Calculations on PdFeKF₆ (Pmmm) with r2SCAN+U yield a computed direct band gap of 1.07 eV.

With DFT (PBE), we obtain for ThUHg6 (P-3m1) a formation energy from the elements of -0.1 eV atom⁻¹.

Calculations on AuCu3-type In₃Sc with DFT (r2SCAN) yield a B_0 of 65 GPa.

Calculations on molybdenum triiodide (MoI₃) (P6̄2m) with r2SCAN+rVV10 yield a magnetic moment per atom of 0.0 μ_B/atom.

Calculations on sodium metathioborate (NaBS₂) (R3̄c) with hybrid DFT (HSE06) yield a computed energy gap of 3.5 eV.

Calculations on copper aluminum oxide (CuAlO₂) (I4̄m2) with DFT (PBE) yield a magnetic moment per atom of 0.0 μ_B/atom.

With r2SCAN+D4, we obtain for bismuth bromide (BiBr₃) (P4₂/m) a formation energy from the elements of -0.7 eV atom⁻¹. Experiment gives BiBr3 (P21/c) a formation enthalpy of -276 kJ/mol (298 K).

With DFT (r2SCAN), we obtain for Fe₂Sc (Imma) an atomic volume of 16 Å3/atom. As measured, Fe2Sc (Fd-3m) has a volume of 14.53 Å³/atom (diffraction).

Calculations on Fe₄Sr₄O₁₁ (P4/mmm) with r2SCAN+U yield a computed direct band gap of 1.10 eV.

With r2SCAN+U, we obtain for Mn₂Ni₃O₆ (C2) a density of 5.69 g/cm^3 and an energy above the convex hull of competing phases of 68 meV atom⁻¹.

With DFT (r2SCAN), we obtain for SrMnSi (P4/nmm) an atomic volume of 23 Å3/atom.

With hybrid DFT (HSE06), we obtain for PaTiN3 (Pnma) a computed energy gap of 1.1 eV.

Calculations on Mn₂LiF₅ (I4₁/amd) with r2SCAN+U yield a density of 3.08 g/cm^3.

Calculations on tetradymite Bi₂Te₂S with rev-vdW-DF2 yield a density of 7.33 g/cm^3 and an energy above the convex hull of competing phases of -12 meV atom⁻¹. Experimentally, it has a density of 7.3 g/cm³ (tetradymite, natural mineral).

Calculations on GdRe2 (P63/mmc) with DFT (r2SCAN) yield a magnetic moment per atom of 2.3 μ_B/atom.

Calculations on ThMnCo4 (Cmmm) (double counting: fixed, kelvin: 600) with PBEsol+DMFT at 600 K with a fixed double counting yield a magnetic-ion PDOS normalized to the total DOS at the poorer DMFT gap edge (0 when the gap is absent or determined by a wide band) of 0.0 %.

Calculations on CrSi2 (P6422) with DFT (r2SCAN) yield a magnetic moment per atom of 0.0 μ_B/atom.

Calculations on Bi₂Ge₇Te₁₀ (R3m) with r2SCAN+rVV10 yield a formation energy from the elements of -0.1 eV atom⁻¹.

With DFT (PBEsol), we obtain for MoHgLiO₄ (P1̄) a magnetic moment per atom of 0.0 μ_B/atom.

Calculations on Cs2Rb2ZnP2 (R-3m) with HSEsol yield a magnetic moment per atom of 0.0 μ_B/atom.

With DFT (r2SCAN), we obtain for AgBF₅ (I4̄) a density of 4.10 g/cm^3, an energy above the convex hull of competing phases of -40 meV atom⁻¹ and an energy of cohesion of 4.24 eV atom⁻¹.

With HSEsol, we obtain for BiSr₃O₃Br₃ (P31m) a magnetic moment per atom of 0.0 μ_B/atom.

Calculations on BiIrSe (P213) with DFT (r2SCAN) yield a shear modulus of 76 GPa and an E-modulus of 191 GPa.

Calculations on CoRe₆B₂ (Pbcn) with DFT (r2SCAN) yield a shear modulus of 123 GPa and an E-modulus of 333 GPa.